With DFT (r2SCAN), we obtain for a neutral Ge vacancy (site 4 of 10) in Ge10SiC (Cm) (36-atom cell) (remark: doubtful: the result may have an error that comes from the set-up or the analysis) a mean radial displacement of the defect's first coordination shell (positive outward) of 0.541 Å.

Calculations on Lu substituting for Sc (next to 4 As and 2 S) in Sc4As3S (Cmmm) (1 in 16) with DFT (r2SCAN) yield a ΔE$_{sub}$ of -0.11 eV.

Calculations on Li6 Nb2 O6 P1 (No. 1) (middle dopant pair) with hybrid DFT (HSE06) (remark: doubtful: the moment doesn't fit the electron count, so bands are partly filled on this k-mesh) yield a computed largest energy gap near the Fermi level of 0.763 eV, a computed electronic gap between occupied and empty levels of 0.000 eV, a total magnetic moment per cell of 1 μ_B and a largest local spin magnetic moment μ$_{spin}$ of 0.170 μ_B.

With BLYP, we obtain for a neutral Pd vacancy (next to 4 Sb) in BaPd2PSb (I4/mmm) (30-atom cell, from the pure elements) (remark: doubtful: it includes the strain energy of another functional's geometry) a formation enthalpy of 0.69 eV.

With HISS, we obtain for the (010) facet of Cd2 Hg3 S3 Se2 (No. 44) (8.5 Å thick film) a computed direct gap E$_{g}$,dir of 1.937 eV.

With hybrid DFT (HSE06), we obtain for the (100) facet of ordered PbSe$_{0.5}$Te$_{0.5}$ (No. 31) (4.5 Å thick film) a computed direct gap E$_{g}$,dir of 1.900 eV. In experiments on bulk PbSe0.5Te0.5 (alloy, Fm-3m), the band gap is 0.3 eV (300 K, optical gap).

Calculations on the (001) facet of Nb5 Pt1 Ru6 (No. 71) (12.7 Å thick film) with DFT-PBEsol yield a work function φ of 4.62 eV.

Calculations on a (100) film of Ba1 Se4 Ti1 Zn1 (thickness ≈ 12 Å, indices referred to the ordered cell, Te substituted for the outermost Se) with TM yield an electron affinity χ of 4.19 eV.

Calculations on Co7 Cu1 Ni2 (No. 156) with MACE-MPA-0 (machine-learned potential) yield a K$_{0}$ of 192 GPa.

Calculations on Zr3Mn2Zn (P4/mmm) with MS1 yield a computed bandgap of 0.00 eV.

With WC, we obtain for the (100) facet of Ca1 Sn2 Zn2 (No. 139) (6.7 Å thick film) (remark: doubtful: it includes the strain energy of another functional's geometry) an E$_{surf}$ of 0.77 J/m^2.

Calculations on a substitutional tantalum impurity at the vanadium site (site 1 of 2) in Ru1 V3 (No. 63) (doped with 16.7% tantalum) with r2SCAN+SOC yield a mean density of states in a window of roughly ±0.4 eV centred on E$_{F}$ of 0.649 states/eV per atom.

Calculations on the (110) facet of cadmium silicon diphosphide chalcopyrite (14.0 Å thick film) with HISS+SOC yield a computed direct gap E$_{g}$,dir of 2.161 eV. Experiment gives bulk CdSiP2 (chalcopyrite, I-42d) a smallest direct gap of 2.75 eV (300 K, A, B, C transitions unresolved, electroreflectance).

With DFT-PBEsol, we obtain for a substitutional tin impurity at the ruthenium site (site 4 of 4) in Ba2 O18 Ru7 (No. 2) (on 1 of 7 sublattice sites) (remark: doubtful) a ΔE$_{sub}$ of -1.43 eV.

Calculations on the (11$\bar{2}$0) facet of Hg1 Se1 Sn1 (No. 156) (4.1 Å thick film) with hybrid DFT (HSE06) yield a ⟨d$_{NN}$⟩ of 2.698 Å, a film thickness (nucleus to nucleus) of 2.192 Å and a shortest interatomic distance of 2.670 Å.

With hybrid DFT (HSE06), we obtain for the (100) surface of SrCaTe4 (P4/nbm) (10.3 Å film) an ionization potential (IP) of 5.28 eV.

With AM05, we obtain for the (101) facet of Ni2 Si3 Ti1 (No. 139) (3.7 Å thick film) a computed bandgap of 0.00 eV.

Calculations on Cl6 Cs1 Hg1 Tl1 (No. 149) with hybrid DFT (HSE06) yield an E$_{form}$ of -1.07 eV/atom.

Calculations on HfTiGe (P31m) with DFT-PBEsol yield a mean density of states in a window of roughly ±0.4 eV centred on E$_{F}$ of 0.647 states/eV per atom.

With DFT-PBEsol, we obtain for BiSb2Au3F18 (Immm) a volumetric mass density of 4.639 g cm⁻³, a ⟨d$_{NN}$⟩ of 1.985 Å, an a of 6.017 Å, a cell parameter along the b axis of 8.604 Å, a unit-cell parameter c of 19.16 Å and an average distance from Sb to its 6 nearest neighbors of 1.920 Å.

Calculations on the (100) facet of Al1 La1 Zn3 (No. 107) (8.6 Å thick film) with SevenNet-l3i5 (machine-learned potential) yield an E$_{surf}$ of 0.86 J/m^2.

With HLE17, we obtain for the (0001) facet of samarium oxide fluoride (No. 166) (6.4 Å thick film) a magnetic moment per atom of 1.67 μB per atom.

With GAM, we obtain for Mo4 Nb5 Ru1 (No. 123) a mean density of states in a window of roughly ±0.2 eV centred on E$_{F}$ of 0.572 states/eV per atom.

With HSEsol+SOC, we obtain for the (110) surface of Pb5S3Se2 (C2/m) (8.0 Å film) a computed bandgap of 1.13 eV.